Computed values

Q: What does PBE give for lead zirconate (Amm2) ((001) biaxial strain, ε = -1%)?
A: The largest Pb–ligand distance in the first coordination shell is 2.656 Å and the (001) out-of-plane strain is 0.946 %.

Q: What does MACE-MPA-0 (machine-learned potential) give for CaPbRu2O6 (P4/mmm)?
A: The polycrystalline shear modulus in the Voigt-Reuss-Hill approximation is 45.01 GPa, the E_VRH is 124.1 GPa, the c11 is 218.9 GPa, the c12 is 147.1 GPa, the c13 is 144.0 GPa and the c33 is 225.4 GPa.

Q: What does LDA give for Si5C3Ge2 (Imm2) (at 6 GPa)?
A: The DOS near E_F (about ±0.2 eV) is 0.185 states/eV per atom.

Q: What does HSE06@PBE give for NaMgAs (P4/nmm) (uniaxially strained by -1.5% along [001])?
A: The computed E_gap is 1.70 eV.

Task: estimate the PBEsol result for potassium tetrachloropalladate(II) (P4/mmm).
Answer: computed E_gap 1.50 eV
In experiments on K2PdCl4 (P4/mmm), the optical gap is 1.83 eV (single crystal, 8 K, optical absorption).

Q: What does r2SCAN give for HZO (P-4m2)?
A: The atomic volume is 11.1 Å³/atom.

Q: What does PBE give for TiPtSi (F-43m) (-0.5% uniaxial strain along [001])?
A: The density ρ is 8.792 g/cm3, the mean distance to the closest neighbouring atom is 2.552 Å, the shortest Pt nearest-neighbour distance is 2.552 Å, the largest Pt–ligand distance in the first coordination shell is 2.552 Å and the average lateral strain is 0.188 %.

Q: What does SevenNet-0 (machine-learned potential) give for yttrium orthoferrite (Pm-3m)?
A: The softest optical mode frequency at q = 0 (negative if unstable) is -196.4 cm^-1.